HfTaSi2 (space group R-3m)
functional: LDA (VWN)
density of states within about 0.2 eV of the Fermi level: 0.552 states/eV per atom
mean Fermi velocity: 4.677 10⁵ m/s

Si4C3Ge (space group P3m1, #156), at 4.5 GPa
functional: GFN1-xTB (tight binding)
density of states within about 0.2 eV of the Fermi level: 0.205 states/eV per atom

LiAg2Al intermetallic (space group Fm-3m, #225)
functional: DFT (PBEsol)
density of states within about 0.2 eV of the Fermi level: 0.268 states/eV per atom
mean Fermi velocity: 12.22 10⁵ m/s
Drude plasma energy (mean over directions): 8.417 eV
resistivity times mean free path, ρλ (mean over directions): 8.654 10⁻¹⁶ Ω m²

CuMg4As3 (space group P-6m2), at 6 GPa
functional: PBE+D3(BJ)
density of states within about 0.2 eV of the Fermi level: 0.262 states/eV per atom

WMoCo5Ir intermetallic (space group Amm2, #38)
functional: SCAN
density of states within about 0.2 eV of the Fermi level: 0.504 states/eV per atom
spin polarisation near the Fermi level: 13.24 %
largest spin moment on one atom: 1.157 μB

titanium trialuminide (space group C2/m, #12)
functional: DFT-LDA
density of states within about 0.2 eV of the Fermi level: 0.518 states/eV per atom

Li3Au intermetallic (space group Fm-3m, #225)
functional: DFT-LDA
density of states within about 0.2 eV of the Fermi level: 0.327 states/eV per atom
mean Fermi velocity: 7.218 10⁵ m/s
shear modulus (Hill average): 12.04 GPa
Young's modulus (Hill average): 33.03 GPa
elastic constant C11: 45.51 GPa
elastic constant C12: 41.56 GPa

CuCd intermetallic (space group Pm-3m, #221)
functional: LAK
density of states within about 0.2 eV of the Fermi level: 0.261 states/eV per atom
mean Fermi velocity: 14.37 10⁵ m/s

Zn2EuCSe (space group P3m1, #156), -1% biaxial strain in the (0001) plane
functional: DFT (PBE)
remark: doubtful
density of states within about 0.2 eV of the Fermi level: 0.332 states/eV per atom
spin polarisation near the Fermi level: 96.99 %

Fe4Co5Pt intermetallic (space group Cmmm, #65), +0.5% uniaxial strain along [001]
functional: DFT (PBEsol)
density of states within about 0.2 eV of the Fermi level: 0.962 states/eV per atom
spin polarisation near the Fermi level: -64.15 %
largest spin moment on one atom: 2.581 μB
energy relative to the unstrained cell: 0.183 meV/atom
uniaxial stress, positive in tension: 1.150 GPa

ZrTiNb2N4 (zirconium titanium niobium nitride) (space group C2/m, #12), -1% uniaxial strain along [100]
functional: AM05
density of states within about 0.2 eV of the Fermi level: 0.324 states/eV per atom

PbGe4 (lead germanide) (space group I-4m2, #119)
functional: optB88-vdW
remark: doubtful
density of states within about 0.2 eV of the Fermi level: 0.153 states/eV per atom

VO2 (space group P42/mnm), on the lattice of SnO2
functional: DFT (PBE)
density of states within about 0.2 eV of the Fermi level: 1.081 states/eV per atom
spin polarisation near the Fermi level: 100 %
largest spin moment on one atom: 1.029 μB

WReSe4, sheet
functional: DFT (PBE)
density of states within about 0.2 eV of the Fermi level: 0.425 states/eV per atom

Ti4Al2CN (space group P-3m1)
functional: DFT (PBEsol)
density of states within about 0.2 eV of the Fermi level: 0.460 states/eV per atom

L12 Cu3Au (space group Pm-3m)
functional: DFT (PBEsol)
density of states within about 0.2 eV of the Fermi level: 0.293 states/eV per atom
mean Fermi velocity: 8.556 10⁵ m/s

Pt4AgCuIn2 intermetallic (space group P4/mmm, #123), -4.5% uniaxial strain along [110]
functional: DFT-LDA
density of states within about 0.2 eV of the Fermi level: 0.253 states/eV per atom
energy relative to the unstrained cell: 25.60 meV/atom
uniaxial stress, positive in tension: -12.64 GPa

CsTiBr3 (space group P63/mmc), +1% uniaxial strain along [1-100]
functional: revPBE
density of states within about 0.2 eV of the Fermi level: 0.777 states/eV per atom
spin polarisation near the Fermi level: 80.78 %
largest spin moment on one atom: 1.395 μB

Co3AgCuIn intermetallic (space group P3m1, #156)
functional: DFT (PBE)
density of states within about 0.2 eV of the Fermi level: 1.398 states/eV per atom
spin polarisation near the Fermi level: -69.00 %
largest spin moment on one atom: 1.397 μB

Zr2CTl MAX phase
functional: DFT (PBE)
density of states within about 0.2 eV of the Fermi level: 0.307 states/eV per atom

cobalt metal (space group Fm-3m, #225)
functional: r2SCAN meta-GGA
density of states within about 0.2 eV of the Fermi level: 0.646 states/eV per atom
mean Fermi velocity: 5.391 10⁵ m/s
spin polarisation near the Fermi level: -60.79 %
largest spin moment on one atom: 1.879 μB
experimental value: Co (cubic close-packed (fcc), nanocrystalline, Fm-3m): ordered moment = 1.8 μB (film, 21.6 nm, for Co, 300 K, SQUID magnetometry)

Y2GaIn2As (space group Amm2), at 1.5 GPa
functional: LAK
density of states within about 0.2 eV of the Fermi level: 0.286 states/eV per atom

CdSc6B2Sb (space group P4/mmm, #123), +3.6% uniaxial strain along [001]
functional: DFT (PBE)
density of states within about 0.2 eV of the Fermi level: 0.649 states/eV per atom

ScVMo2 intermetallic (space group P2/m, #10), +1.5% biaxial strain in the (010) plane
functional: revPBE
density of states within about 0.2 eV of the Fermi level: 1.063 states/eV per atom
mean Fermi velocity: 3.524 10⁵ m/s
energy relative to the unstrained cell: 4.061 meV/atom
mean in-plane stress, positive in tension: 2.528 GPa

TiMo intermetallic (space group Cmmm, #65)
functional: DFT (PBE)
density of states within about 0.2 eV of the Fermi level: 1.146 states/eV per atom
mean Fermi velocity: 4.615 10⁵ m/s

TaWS4 (tantalum tungsten sulfide), 2D sheet, on the lattice of TaWSe4
functional: DFT (PBEsol)
density of states within about 0.2 eV of the Fermi level: 0.355 states/eV per atom

ordered Hf0.5Ti0.5Si2 (space group F222, #22)
functional: DFT (PBEsol)
density of states within about 0.2 eV of the Fermi level: 0.340 states/eV per atom

GePbCSn (space group P3m1, #156)
functional: r²SCAN+rVV10
density of states within about 0.2 eV of the Fermi level: 0.492 states/eV per atom
mean Fermi velocity: 6.849 10⁵ m/s

high-temperature Ir2LaSi2, +2% uniaxial strain along [001], other dimensions held
functional: DFT (PBE)
remark: doubtful
density of states within about 0.2 eV of the Fermi level: 0.625 states/eV per atom

SnSi2Ge3 (space group P3m1, #156), at 3 GPa
functional: DFT (PBEsol)
density of states within about 0.2 eV of the Fermi level: 0.076 states/eV per atom

RhIrO4 (rhodium iridium oxide) (space group Cmmm, #65), -1% biaxial strain in the (100) plane
functional: DFT (PBE)
density of states within about 0.2 eV of the Fermi level: 0.542 states/eV per atom
energy relative to the unstrained cell: 4.458 meV/atom
mean in-plane stress, positive in tension: -6.408 GPa

ErNi4Ag intermetallic (space group F-43m, #216)
functional: DFT (PBEsol)
remark: doubtful: the run may have ended in a false, metastable or unconverged electronic or spin state
density of states within about 0.2 eV of the Fermi level: 3.405 states/eV per atom
spin polarisation near the Fermi level: -78.95 %
largest spin moment on one atom: 2.604 μB